rigid-ion Morse (force field) predicts that TiSnO4 (space group I-4m2) has a volume of 12 Å³ per atom.
AM05 predicts that Bi2 O2 Se1 (space group I4/mmm, #139) (uniaxially strained by -1% along [100]) has a volume of 18 Å³ per atom. When unstrained Bi2 O2 Se1 (I4/mmm) is measured, the volume is 18.49 Å³/atom (diffraction).